formula  space group  system  theory  remark  result  lab value
TiPI  P3m1, No. 156  1 GPa  DFT (LDA)  -  theoretical smallest direct gap 0.636 eV  -
HfTi3O8  Cm  -2.25% biaxial strain in the (001) plane  GFN1-xTB (tight binding)  doubtful  hole mass (harmonic mean over directions) 3.052 m_e  -
WMoS3Se  R3m, No. 160  under biaxial strain of +3% in the (0001) plane  rev-vdW-DF2  -  volume 19.3 Å³ per atom  -
wurtzite SnC  -  -  MACE-MPA-0 (machine-learned potential)  -  volume 16.3 Å³ per atom  -
Sc3AlN4  Cmmm  -0.8% biaxial strain in the (001) plane  DFT-PBEsol  -  lowest optical phonon at the zone centre (negative if imaginary) 189.6 cm⁻¹  -
TiReS4  P-6m2, No. 187  6 GPa  rev-vdW-DF2  -  volume 16.1 Å³ per atom  -
TiIrSi  Pnma  +1.2% uniaxial strain along [010]  DFT-PBE  -  density of states within about 0.4 eV of the Fermi level 0.641 states/eV per atom  -
NaCl-type CsI  -  under biaxial strain of +2% in the (111) plane  DFT-PBEsol  -  lattice constant a 7.665 Å; density 3.838 g/cm³; mean distance to the nearest neighbour 3.832 Å; shortest distance from Cs to its first shell of neighbours 3.832 Å; longest distance from Cs to its first shell of neighbours 3.832 Å; strain normal to the (111) plane -2.783 %  unstrained CsI (CsCl structure, Pm-3m): density = 4.52 g/cm³ (295 K); unstrained CsI (β, rock-salt, Fm-3m): a = 7.66 Å
Zn2SiGeAs4  Pc, No. 7  -  MS2  doubtful  electron effective mass 0.27 electron masses  -
HgZn3S3Se  P3m1, No. 156  uniaxial strain ε = +3% along [1-100]  DFT-PBEsol  -  hole mass (harmonic mean over directions) 0.311 m_e; energy relative to the unstrained cell 3.948 meV/atom; uniaxial stress, positive in tension 2.135 GPa  -
In3GaO6  R3, No. 146  -  r2SCAN+rVV10  -  electron effective mass 0.19 electron masses  -
Co3NiGeSi3  R3  -2% biaxial strain in the (0001) plane  DFT-PBEsol  -  lattice constant a 6.147 Å; lattice constant c 7.891 Å; density 7.569 g/cm³; mean distance to the nearest neighbour 2.294 Å; shortest distance from Co to its first shell of neighbours 2.275 Å; longest distance from Co to its first shell of neighbours 2.781 Å  -
CdAl2Se2Te2  C2  +3% biaxial strain in the (001) plane, other dimensions held  DFT-PBEsol  -  electron effective mass 0.17 electron masses  -
WRuN2  P6_3/mmc, No. 194  -  DFT-PBE  -  theoretical band gap 0.00 eV  -
CdCrSeTe  R3m, No. 160  -  DFT-PBEsol  -  formation energy -0.10 eV per atom  -
SnGeN2  Ima2  -  DFT-PBEsol  -  longest distance from Sn to its first shell of neighbours 2.252 Å  -
CrPtAs  P-62m, No. 189  -  SevenNet-0 (machine-learned potential)  -  elastic constant C11 141.0 GPa; elastic constant C12 160.3 GPa; elastic constant C13 117.5 GPa; elastic constant C33 130.9 GPa; elastic constant C44 6.48 GPa  -
Co4N  Pm-3m, No. 221  ferromagnetic order  DFT-PBEsol  -  volume 9.9 Å³ per atom  -
ZnTe  P63mc  -  DFT-r2SCAN  -  electron effective mass 0.11 electron masses  ZnTe (F-43m): electron mass = 0.13 m_e
Ba2ZrHfO6  P4/mmm, No. 123  -  HSE06@PBE  -  theoretical smallest direct gap 5.398 eV  -
MgHg3Ge2Se8  C2, No. 5  under biaxial strain of -0.8% in the (001) plane  DFT-PBE  -  energy relative to the unstrained cell 0.790 meV/atom; mean in-plane stress, positive in tension -0.515 GPa  -
NbW2Mo  Pm  -  DFT-PBEsol  -  density 14.45 g/cm³; mean distance to the nearest neighbour 2.739 Å  -
CdHg2Zn2S5  Imm2, No. 44  under biaxial strain of -1.5% in the (010) plane  Stillinger-Weber (force field)  -  energy relative to the unstrained cell 3.835 meV/atom; mean in-plane stress, positive in tension -1.785 GPa  -
rutile HfO2  P42/mnm  +2% uniaxial strain along [110]  GW (G₀W₀@LDA)  -  theoretical smallest direct gap 5.801 eV  unstrained HfO2 (phase not stated): smallest direct gap = 5.9 eV
CaMgNb2P4  P4/mmm, No. 123  -  DFT-PBEsol  doubtful  density of states within about 0.2 eV of the Fermi level 0.353 states/eV per atom  -
InGaSSe  -  ultrathin sheet  DFT-PBE  doubtful  ionization energy 6.03 eV  -
Cd2AsCl  R3m, No. 160  under biaxial strain of +1.6% in the (0001) plane  PET-OMAD-S (machine-learned potential)  -  volume 29.4 Å³ per atom  -
La2GeSiO7  Cm, No. 8  -  HSEsol  -  theoretical band gap 5.93 eV  -
SbB2N3  P63/mmc  -  DFT (LDA)  -  density of states within about 0.4 eV of the Fermi level 0.376 states/eV per atom  -
Al4NPAs2  R3m, No. 160  -  DFT-PBEsol  -  volume 18.9 Å³ per atom  -
MgZn2O3  P3m1, No. 156  ordered P3m1 structure with 17% unlike-atom pairs  DFT-PBE  -  volume 12.3 Å³ per atom  -
cubic SrTiO3  Pm-3m, No. 221  -  GW (G₀W₀@PBE)  -  theoretical band gap 3.31 eV  band gap = 3.2 eV (cubic perovskite)